Computed values

At the GFN1-xTB (tight binding) level, rock-salt zirconium monosulfide [Fm-3m, #225] shows a calculated band-gap energy of 0.00 eV. Experiment gives it a band gap of 0 eV (NaCl type, a metal, no gap).
According to mBEEF, CuPt2Ta [P4/mmm, #123] has a calculated band-gap energy of 0.00 eV.
According to PBEsol+SOC, CoCa3O [Pm-3m, #221] (spins up-up-down) has a calculated band-gap energy of 0.00 eV.
According to GW (G0W0@r²SCAN), C14H16Ag2N6O8 [P-1, #2] (at 4 GPa) has a calculated band-gap energy of 4.53 eV.
At the r2SCAN level, PtCoBr6 [C2/m, #12] (spins ferromagnetic) shows a calculated band-gap energy of 1.09 eV.
According to HSE06+D3, TaScS4 [P2/m, #10] (+2.4% biaxial strain in the (100) plane, other dimensions held) has a calculated band-gap energy of 0.98 eV.
According to r2SCAN, Ni2Mo3O8 [P63mc] (-1% biaxial strain in the (0001) plane) (remark: doubtful: this method may have relaxed the cell to another structure than the given one) has a calculated band-gap energy of 0.00 eV. When unstrained Ni2Mo3O8 (polar hexagonal A2Mo3O8 (kamiokite type), P63mc) is measured, the band gap is 1.7 eV (single crystal, optical transmittance).
At the HSE06 level, Ag2F3 [R-3c, #167] (started as R-3) (remark: doubtful: the run may have ended in a false, metastable or unconverged electronic or spin state) shows a calculated band-gap energy of 0.00 eV.
According to r2SCAN, Cr2Zr2CN3 [Imm2, #44] has a calculated band-gap energy of 0.00 eV.
According to HSE12, GaCaNO [Pca21, #29] has a calculated band-gap energy of 3.47 eV.
According to HSE06, Ti2PBi [P63/mmc, #194] has a calculated band-gap energy of 0.00 eV.
According to LDA, BiCoY6Sb [P-6, #174] (+3% biaxial strain in the (10-10) plane) has a calculated band-gap energy of 0.00 eV.
According to SCAN, TiAlAuSe4 [I-4, #82] has a calculated band-gap energy of 1.01 eV.
At the PBEsol+DMFT level, CuSrF6 [C2/m, #12] (on the lattice of CaCuF6) shows a calculated band-gap energy of 0.00 eV.
At the HSE06+D3 level, Pt4SnS3Se7 [P3m1, #156] (-2.25% biaxial strain in the (0001) plane) shows a calculated band-gap energy of 1.01 eV.
According to HSE06, Zn4NiAuGa2 [P4/mmm] has a calculated band-gap energy of 0.00 eV.
At the PBE0 level, CdCu2SiSe4 [I-42m, #121] (on the lattice of Cu2CdGeSe4) shows a calculated band-gap energy of 2.06 eV.
At the HSE06 level, Ni3FeV2 [P4/mmm, #123] shows a calculated band-gap energy of 0.00 eV.
At the LDA level, PbTe [P63/mmc] (-1% uniaxial strain along [0001]) shows a calculated band-gap energy of 0.00 eV. Measurements on unstrained PbTe (phase not stated) find a band gap of 0.29 eV (298 K, direct, at L, optical absorption).
At the evGW0@r²SCAN level, C10H8N2 [P21/c, #14] shows a calculated band-gap energy of 5.83 eV.
According to r2SCAN, TlBa2SbO6 [Fm-3m, #225] (-4.5% biaxial strain in the (001) plane) has a calculated band-gap energy of 0.78 eV.
According to r2SCAN, CrRb2Cl2Br2 [I4/mmm, #139] has a calculated band-gap energy of 0.00 eV.
At the LDA level, C6H8Cl6Cu2N4 [P-1, #2] (-2.4% biaxial strain in the (001) plane, other dimensions held) (remark: not the ground state) shows a calculated band-gap energy of 0.00 eV.
According to HSE06, HgPb5SeTe5 [P3m1, #156] has a calculated band-gap energy of 1.05 eV.
At the LAK level, Pb2Ir3Co3Ca4 [R-3m, #166] (+3% biaxial strain in the (0001) plane) shows a calculated band-gap energy of 0.00 eV.
According to HSE12s, WPt4Ag3 [I4/mmm] (on the lattice of WPt4Cu3) has a calculated band-gap energy of 0.00 eV.
At the GW (G0W0@r²SCAN) level, aluminium tetraoxycarbide [Cmc21, #36] (+4.5% shear strain between [010] and [100]) shows a calculated band-gap energy of 6.03 eV.
At the r2SCAN level, Au2Ag4Pd3Mn2 [C2/m, #12] (no spin) shows a calculated band-gap energy of 0.00 eV.
At the TPSS level, MgBa2B2O6 [R-3m, #166] shows a calculated band-gap energy of 5.10 eV.
According to HSE06, ScIn2BN4 [R3m, #160] (on the lattice of In2AlBN4) has a calculated band-gap energy of 2.21 eV.
According to HSEsol, Ni3Co4Ag [P3m1, #156] (-2.25% biaxial strain in the (0001) plane, other dimensions held) has a calculated band-gap energy of 0.00 eV.
According to rSCAN, Ru2Ir3Cr [Amm2, #38] has a calculated band-gap energy of 0.00 eV.